{"compound": "YLuErHoO₆", "space_group": "Ibca", "method": "r2SCAN", "volume per atom [Å^3/atom]": 14.4}
{"compound": "Y-Pt-Ga compound Y₂Pt₅Ga₄", "space_group": "Pnnm", "method": "r2SCAN", "volume per atom [Å^3/atom]": 18.5}
{"compound": "Hf2TiO6", "space_group": "Pbca", "system": "(100) surface", "method": "r2SCAN", "E_vac − E_VBM [eV]": 7.36}
{"compound": "Na-Au-In-Pb compound NaAuIn₃Pb", "space_group": "Cmcm", "method": "revTPSS", "E_f [eV atom⁻¹]": -0.14}
{"compound": "thorium zinc gallium silicide Th₈Zn₅Ga₃Si₁₀", "space_group": "P3m1", "method": "r2SCAN", "volume per atom [Å^3/atom]": 21.0}
{"compound": "BaAg2GeS4", "space_group": "I-42m", "method": "DD-r²SCANH with spin-orbit coupling", "computed energy gap [eV]": 2.09, "expt.": "band gap 2.12 eV (tetragonal)"}
{"compound": "Ni2Pd2Pt", "space_group": "R-3m", "method": "r2SCAN", "E_f [eV atom⁻¹]": -0.05}
{"compound": "copper beryllium aluminum sulfide CuBe₂AlS₄", "space_group": "Pmn2₁", "method": "r2SCAN", "density ρ [g/cc]": 3.00, "energy above the convex hull of competing phases [meV/atom]": 27, "E_coh [eV atom⁻¹]": 4.43}
{"compound": "hafnium manganese silicide Hf₂Mn₄Si₅", "space_group": "Ibam", "method": "r2SCAN", "maximum atomic magnetic moment μ_max [Bohr magnetons]": 2.74, "saturation magnetization [T]": 0.00, "magnitude of the spin polarization at the Fermi level [%]": 0.00, "energy change from FM to the most stable non-FM ordering [meV per magnetic atom]": -90}
{"compound": "(112̄3)-oriented Ga₂Co₂GeSb surface", "space_group": "R3m", "system": "spin-unpolarized", "method": "PBEsol", "surface energy [J/m²]": 1.02}
{"compound": "palladium titanium chloride PdTiCl₆", "space_group": "C2", "method": "r2SCAN", "total magnetic moment per atom [Bohr magnetons per atom]": 0.00}
{"compound": "(101̄4)-oriented Sc₂CSb surface", "space_group": "R3̄m", "method": "r2SCAN", "remark": "on (10−14), next to C and Sc", "H₂ dissociation barrier starting from the gas-phase molecule at the r2SCAN level [eV]": 0.29, "energy barrier for H₂ dissociation from the molecularly adsorbed state (r²SCAN) [eV]": 0.45, "r2SCAN transition-state energy for H₂ dissociation [eV]": 0.29, "r2SCAN dissociative adsorption energy of H₂ (adjacent fragments) [eV]": -0.10}
{"compound": "scandium gallium oxide Sc₃GaO₆", "space_group": "Ia3̄", "method": "r2SCAN", "density ρ [g/cc]": 4.37, "energy above the convex hull of competing phases [meV/atom]": 43, "E_coh [eV atom⁻¹]": 6.55}
{"compound": "potassium thulium zirconium selenide KTmZrSe₄", "space_group": "P1̄", "method": "r²SCAN+rVV10", "E_f [eV atom⁻¹]": -1.84}
{"compound": "Mg₂P₂Se₆", "space_group": "R3̄", "method": "HSE06", "computed energy gap [eV]": 3.01}
{"compound": "hafnium tantalum tin boride HfTaSnB₃", "space_group": "Cmcm", "method": "r2SCAN", "density ρ [g/cc]": 10.85, "energy above the convex hull of competing phases [meV/atom]": 182, "E_coh [eV atom⁻¹]": 6.67, "Fermi-level density of states [per eV per atom]": 0.22}
{"compound": "Co-Ga compound CoGa₂", "space_group": "P4/mmm", "system": "(100) facet, slab: large", "method": "the study of adsorption in BEEF-vdW (on RPBE's structures)", "standard deviation of the hydrogen adsorption energy over the BEEF-vdW ensemble [eV]": 0.09, "standard deviation of the sulfur adsorption energy over the BEEF-vdW ensemble [eV]": 0.23, "BEEF-vdW ensemble standard deviation of E_ads(H) − E_ads(S) [eV]": 0.20}
{"compound": "barium cadmium oxide Ba₂Cd₃O₅", "space_group": "Immm", "system": "(103) facet", "method": "r2SCAN", "E_vac − E_VBM [eV]": 2.79}
{"compound": "Zn30OTe23S6", "space_group": "P1", "method": "HSEsol", "volume per atom [Å^3/atom]": 25.3}
{"compound": "chalcopyrite FeCuS₂", "method": "r²SCANh", "computed Eg (direct) [eV]": 1.48, "density ρ [g/cc]": 4.17, "energy above the convex hull of competing phases [meV/atom]": -44, "expt.": "density 4.18 g/cm³ (chalcopyrite, 298 K); FeCuS2 (I-42d): smallest direct gap 0.76 eV (film, spectroscopic ellipsometry)"}
{"compound": "PdSiSe₃", "space_group": "C2/m", "method": "r²SCAN+rVV10", "G-modulus [GPa]": 13, "elastic modulus [GPa]": 32}
{"compound": "yttrium gallium nitride Y₄GaN₃", "space_group": "P6₃/mmc", "method": "r2SCAN", "G-modulus [GPa]": 84, "elastic modulus [GPa]": 206}
{"compound": "zircon-type ScAsO₄", "space_group": "I4₁/amd", "method": "G0W0 with spin-orbit coupling", "computed energy gap [eV]": 6.92}
{"compound": "platinum aluminum silicide PtAlSi", "space_group": "P4₂/mmc", "method": "r2SCAN", "E_f [eV atom⁻¹]": -0.80}
{"compound": "lanthanum ruthenium iodide La₆RuI₁₀", "space_group": "P1̄", "method": "r²SCAN+rVV10", "volume per atom [Å^3/atom]": 42.1}
{"compound": "Y-Cu-Au compound YCu₃Au₂", "space_group": "R3m", "system": "(101̄4) facet", "method": "r2SCAN", "surface energy [J/m²]": 1.45}
{"compound": "calcium thorium germanide CaTh₂Ge₂", "space_group": "P4/mbm", "method": "r2SCAN", "E_f [eV atom⁻¹]": -0.73}
{"compound": "sodium copper oxide NaCuO₂", "space_group": "C2/m", "method": "r²SCAN+U+rVV10", "B0 [GPa]": 78}
{"compound": "Ti₂Fe₂TeSe", "space_group": "P4̄m2", "method": "r²SCAN+rVV10", "E_f [eV atom⁻¹]": -0.44}
{"compound": "Hg₂K₁₂AsTe₅", "space_group": "R3̄m", "method": "HSE06", "computed energy gap [eV]": 1.29}
{"compound": "CuNa₁₅Si₁₆O₁₆N₁₆", "space_group": "P1", "method": "r2SCAN", "G-modulus [GPa]": 69, "elastic modulus [GPa]": 172}
{"compound": "(0001)-oriented Mo₈Nb₁₂Sc₂Pd₇Se₈S₃₂ surface", "space_group": "R3m", "method": "r2SCAN", "surface energy [J/m²]": 0.04}